Simulation summary

Compound	Symmetry	System	Method	Remark	Result	experimental value
ZrWAlC	P3m1	P3m1 chemical order, 33% hetero-pairs	SevenNet-l3i5 (machine-learned potential)	-	ΔEf -0.3 eV per atom	-
PtSe2	-	two-dimensional structure, uniaxial strain εyy = +2%, y in-plane and ⊥ shortest lattice vector	LDA	-	calculated band-gap energy 1.3 eV	-
ScIn2P2As	P-6m2	-	PBE+D3(BJ)	-	volume 27 Å3/atom	-
TiTaRu2	Fm-3m	-	LDA	-	mean Fermi velocity ⟨vF⟩ 3.520 10⁵ m/s	-
cinnabar-type HgTe	-	(0001) in-plane biaxial strain of +2%	PET-OMat-S+D3(BJ) (machine-learned potential)	-	strain energy per atom 2.258 meV atom⁻¹; avg. in-plane stress (+ = tension) 0.520 GPa	-
Sn4C3Ge	P-43m	-	PW91	-	calculated band-gap energy 0.0 eV	-
LaScY2O6	P3m1	-	PBE	-	mass per unit volume 5.492 g cm⁻³; average nearest-neighbor distance 2.267 Å; a 3.691 Å; lattice constant c 11.73 Å; average of the 4 shortest interatomic distances from the Sc site 2.157 Å	-
WMo2	P-3m1	(0001) in-plane biaxial strain of +1.2%	EAM (force field)	-	volume 16 Å3/atom	-
B2S2Te	I41md	-	HSE06@PBE	-	calculated band-gap energy 2.7 eV	-
In2AlAsSb2	Imm2	(001) in-plane biaxial strain of -3%	PBE	-	a 4.337 Å; lattice constant b 4.376 Å; lattice constant c 19.53 Å; mass per unit volume 5.152 g cm⁻³; average nearest-neighbor distance 2.677 Å; distance from arsenic to the closest atom in its first coordination shell 2.543 Å	-
FePtNi2	Pmma	-	EAM (force field)	-	isotropic shear modulus μ (Hill approximation) 53.76 GPa; modulus of elasticity (Hill average) 146.8 GPa; νH 0.366; polycrystalline longitudinal elastic wave velocity vl 4.400 km/s; transverse sound velocity vt of the polycrystalline aggregate 2.024 km/s; Debye temperature from elastic constants 299.5 K	-
Re3S4Se2	-	two-dimensional structure	PBE	doubtful	vacuum work function 4.0 eV	-
ZrO2	P42/nmc	-1.6% biaxial strain in the (001) plane	MACE-MPA-0 (machine-learned potential)	-	volume 11 Å3/atom	unstrained ZrO2 (P42/nmc): volume 11.16 Å³/atom (diffraction)
YSc2InN4	P4mm	-2.25% biaxial strain in the (001) plane	r2SCAN	-	volume 12 Å3/atom	-
InGaO3	R32	(0001) in-plane biaxial strain of +2.4%	LDA	-	calculated band-gap energy 1.0 eV	unstrained InGaO3 (β-Ga2O3 type, C2/m): band gap 3.3 eV (approximate)
ZrS2	-	two-dimensional structure	revPBE	-	valence band maximum below the vacuum level 6.4 eV	-
Pb4Sn3S5Se2	R3m	-	LAK	doubtful	effective mass of electrons 0.17 m₀	-
Hf4ZrTa5Si6	P3	-	PET-OMat-S (machine-learned potential)	-	bulk modulus B0 156 GPa	-
RuPdGe2	P21	-	MACE-MPA-0 (machine-learned potential)	without LO-TO splitting	top zone-centre optical mode 238 1/cm	-
HfZr2TiO8	P2/m	(001) in-plane biaxial strain of +2%	PET-OMat-S (machine-learned potential)	-	strain energy per atom 8.846 meV atom⁻¹; avg. in-plane stress (+ = tension) 5.688 GPa	-
Cd2InGa3O8	R-3m	-	MACE-MPA-0 (machine-learned potential)	-	isotropic shear modulus μ (Hill approximation) 48.30 GPa; modulus of elasticity (Hill average) 129.8 GPa; C11 213.3 GPa; C12 98.88 GPa; C13 91.15 GPa; C33 262.3 GPa	-
NbVN2	Pmm2	-	SCAN	-	ΔEf -1.2 eV per atom	-
Rb2HgBiF6	Fm-3m	-	revTPSS	-	N(EF) 0.330 states/eV per atom	-
hexagonal GaS	-	(0001) in-plane biaxial strain of +0.8%	PET-OMat-S+D3(BJ) (machine-learned potential)	-	volume 22 Å3/atom	unstrained GaS (P63/mmc): volume 21.57 Å³/atom (diffraction)
2H-SiC	P63mc	uniaxially strained by -1% along [0001]	LDA	-	calculated Eg (direct) 3.813 eV	unstrained SiC (3C, F-43m): smallest direct gap 6.0 eV (298 K)
L12 PdPt3	-	-	PBE	-	bulk modulus B0 231 GPa	-
Al2TeSe	P3m1	-	MACE-MPA-0+D3(BJ) (machine-learned potential)	-	ΔEf -0.5 eV per atom	-
GeS	R3m	-4.5% biaxial strain in the (0001) plane	MACE-MPA-0 (machine-learned potential)	doubtful: it relaxed to a cell whose proportions differ from the given one's by over 8%; without LO-TO splitting	top zone-centre optical mode 277 1/cm	-
ScAlGa2N4	R3m	-0.8% biaxial strain in the (0001) plane	vdW-DF	-	volume 10 Å3/atom	-
rhombohedral BaTiO3	-	uniaxially strained by -1.5% along [0001]	rigid-ion Morse (force field)	doubtful	strain energy per atom 2.860 meV atom⁻¹; σ (uniaxial, tension positive) -4.757 GPa	-
In6P5As	C222	(001) in-plane biaxial strain of +1%	GFN1-xTB (tight binding)	-	volume 27 Å3/atom	-
K2VNbO6	Fm-3m	-	B3LYP	-	calculated Eg (direct) 2.091 eV	-